Simulation summary

Crystal & Symmetry & System & Method & Remark & Result & observed \\
\hline
h-BN & P63/mmc & - & GW (G0W0@PBE) & - & calculated bandgap 5.2 eV & band gap 6.0 eV (hexagonal (α-BN), approximate) \\
LiHV2O6 & R3 & - & PET-OMAD-S (machine-learned potential) & - & lowest q = 0 optical phonon frequency ν_opt (minus sign if imaginary) -1435 cm^-1 & - \\
rock-salt GaAs & - & - & PET-OMat-S (machine-learned potential) & - & mean atomic volume 20 Å³ per atom & GaAs (F-43m): volume 22.59 Å³/atom (diffraction) \\
MnFe2Ni5 & C222 & +3% biaxial strain in the (001) plane, other dimensions held & PBEsol & - & density of states within about 0.2 eV of the Fermi energy 0.913 states/eV per atom; spin polarization P close to the Fermi level -53.19 %; largest local magnetic moment (spin contribution) 3.154 μ_B; strain energy per atom 25.78 meV atom⁻¹; avg. in-plane stress (+ = tension) 11.86 GPa & - \\
In2TeS & Fmmm & +1% biaxial strain parallel to (001), zero out-of-plane strain & r2SCAN & - & strain energy per atom 1.121 meV atom⁻¹; avg. in-plane stress (+ = tension) 0.641 GPa & - \\
Ti3SnS8 & P-4 & - & GFN1-xTB (tight binding) & doubtful: it relaxed to a cell whose proportions differ from the given one's by over 8% & bulk modulus K 20 GPa & - \\
Sn3In5Cu3Sb & Amm2 & - & PET-OMat-S (machine-learned potential) & - & lowest q = 0 optical phonon frequency ν_opt (minus sign if imaginary) 16.15 cm^-1 & - \\
Pt4GeSi & P-6m2 & - & PBEsol & - & mean atomic volume 15 Å³ per atom & - \\
AlCuC2O6 & R-3 & ε_biax = -1.5% in the (0001) plane & PBEsol & - & strain energy per atom 3.793 meV atom⁻¹; avg. in-plane stress (+ = tension) -4.550 GPa & - \\
zinc-blende AlP & - & in the GaP lattice & r2SCAN+D4 & - & shear modulus (VRH average) 52.14 GPa; Young's modulus (Voigt–Reuss–Hill average) 133.0 GPa; c11 145.1 GPa; c12 75.76 GPa; c44 68.56 GPa & - \\
Ti2N2O & Cmc2_1 & - & SevenNet-0 (machine-learned potential) & - & bulk modulus K 43 GPa & - \\
BiAgK2I6 & Fm-3m & - & revPBE & doubtful: it includes the strain energy of another functional's geometry & formation energy per atom -0.9 eV/atom & - \\